Simulation summary

PBEsol run on matlockite-type BaFBr finished: mean atomic volume = 24.9 Å³ per atom [observed: volume = 25.20 Å³/atom (diffraction)]
r2SCAN run on cubic PbGe (space group F-43m, No. 216) finished: mean atomic volume = 32.2 Å³ per atom
r2SCAN run on orthorhombic B3PAs2 (space group Imm2, No. 44), (100)-plane biaxial strain: +1.6% finished: lowest ω_opt(Γ) (< 0 if imaginary) = 189.7 cm^-1
PBE run on HfTiV2O8 (space group Cm) (remark: doubtful: the gap is so narrow that the bands may be inverted) finished: directional harmonic mean hole mass ⟨1/mh*⟩⁻¹ = 2.726 m_0
PBEsol run on orthorhombic FeCo2Ni (space group Pmmm, No. 47) finished: density of states N(E) averaged over approximately EF ± 0.2 eV = 1.111 states/eV per atom, Fermi velocity averaged over the Fermi surface = 2.587 10⁵ m/s, spin polarization near the Fermi level = -66.64 %, largest local magnetic moment (spin contribution) = 2.463 Bohr magnetons
PET-MAD-S 1.6 (machine-learned potential) run on monoclinic Nb2O2F3 (space group C2/c, No. 15), (001) in-plane biaxial strain of +3%, no out-of-plane cell relaxation finished: elastic strain energy = 15.07 meV per atom, average in-plane stress (tensile positive) = 6.159 GPa
PBE run on trigonal Zn5HgTe6 (space group P3m1, No. 156) finished: theoretical electronic band gap = 0.36 eV
PBEsol run on tetragonal NbFeCo3Cu3 (space group P-4m2, No. 115), uniaxially strained by -3.6% along [001] finished: average transverse strain = 1.461 %
revPBE+D3(BJ) run on hexagonal close-packed Ag, (0001)-plane biaxial strain: -1% finished: lowest ω_opt(Γ) (< 0 if imaginary) = 74.65 cm^-1
rev-vdW-DF2 run on tetragonal PbSn2O3 (space group P4/nmm, No. 129) finished: mean atomic volume = 18.8 Å³ per atom
PBEsol run on trigonal Fe3Ir6GeSi2 (space group P-3m1, No. 164) finished: mean atomic volume = 13.1 Å³ per atom
LDA run on trigonal BaAlGeH (space group P3m1, No. 156), -2.25% strain along [0001], no Poisson relaxation finished: elastic strain energy = 2.162 meV per atom, uniaxial stress (tension positive) = -1.536 GPa
HSE06@PBE run on tetragonal Ta2O5 (space group I4/mmm, No. 139) finished: theoretical electronic band gap = 3.44 eV [observed: Ta2O5 (phase not stated): band gap = 4.0 eV (n-type)]
PBE0 run on monoclinic GeSi3O8 (space group C2/m, No. 12) finished: theoretical minimum direct band gap = 6.920 eV
PET-OMat-S (machine-learned potential) run on ferroelectric orthorhombic HfO2 finished: mean atomic volume = 11.3 Å³ per atom [observed: HfO2 (P21/c): volume = 11.53 Å³/atom (diffraction)]
r2SCAN run on orthorhombic LiCoSbO4 (space group Imma, No. 74) finished: magnetic moment per atom = 0.00 Bohr magnetons per atom